DFT (LDA) gives powellite (CaMoO4) (+2% biaxial strain in the (001) plane) a mean atomic volume of 13 Å3/atom. As measured, unstrained CaMoO4 (I41/a) has a volume of 12.98 Å³/atom (diffraction).
DFT-PBEsol predicts that FeCo2Ga in P4/mmm has a DOS within ~0.2 eV of EF of 0.455 states/eV per atom, a ⟨vF⟩ of 3.691 10⁵ m/s, a DOS spin polarization near EF of 13.16 %, a maximum site-projected spin moment of 2.713 μ_B, an orbital magnetic moment of the most magnetic element of 0.057 μ_B and a VRH shear modulus G of 86.38 GPa.
DFT-HSE06 predicts that MnSO4 in C2/c (remark: not the ground state) has a maximum site-projected spin moment of 4.616 μ_B and a median photon energy hν for optical transitions of 14.63 eV. Experimentally, MnSO4 (Cmcm) has an ordered moment of 4.8 μB (for Mn, 4.2 K, neutron powder diffraction).
DFT (LDA) gives PF3 in Ama2 (at 4 GPa) (remark: doubtful) a conduction-band effective mass of 1.96 m₀.
PET-OMat-S (machine-learned potential) gives TaMn2Ga in P4/mmm (+3.6% biaxial strain in the (001) plane) a mean atomic volume of 14 Å3/atom.
DFT-HSE06 predicts that Ca2Ag7AuP4 in Pm (+2.4% biaxial strain in the (001) plane) has a calculated E_gap of 0.0 eV.
PBEsol+DMFT gives LiAgCrO4 in I-4 (+1.2% uniaxial strain along [001]) a calculated E_gap of 1.2 eV.
PBEsol+DMFT gives PdPbI6 in R-3m (-0.75% biaxial strain in the (0001) plane) a largest screened d-shell local moment in the paramagnetic phase of 0.015 μ_B, a max. d-shell μ_inst of 0.794 μ_B and a QP mass enhancement of 1.006.
DFT-PBEsol predicts that Sr2Ni2SnSi3 in Cm has a DOS within ~0.4 eV of EF of 0.449 states/eV per atom.
SOGGA11 predicts that SrOsFeO6 in P-31m (remark: not the ground state) has a net spin moment of 0.3 μB per atom.
DFT-PBEsol gives YIrP in P-6m2 a compression modulus of 147 GPa.
SOGGA predicts that ZnGeO3 in Amm2 has a compression modulus of 100 GPa.
MACE-MPA-0 (machine-learned potential) predicts that Co3Ga2 in P4/mmm has a compression modulus of 182 GPa.
CAM-B3LYP gives orthorhombic CaZrO3 (+1.6% uniaxial strain along [010]) a strong-absorption edge at α = 10 × 10⁴ cm⁻¹ of 9.104 eV, a reflectance R at λ = 589 nm of 8.234 %, an index of refraction n for 589 nm light of 1.805, an imaginary refractive index (589 nm) of 0.000, an index of refraction n for 193 nm light of 1.981 and an imaginary refractive index (193 nm) of 0.000. As measured, unstrained CaZrO3 (orthorhombic perovskite, Pnma) has a refractive index of 2.05 (at 589 nm, least principal value).
MACE-MPA-0 (machine-learned potential) gives Sn2Cd2S3Se in P4/mmm a mean atomic volume of 24 Å3/atom.
PET-OMat-S (machine-learned potential) predicts that PuSb in P4/mmm has a mean atomic volume of 26 Å3/atom. In experiments on PuSb (Fm-3m), the volume is 30.15 Å³/atom (diffraction).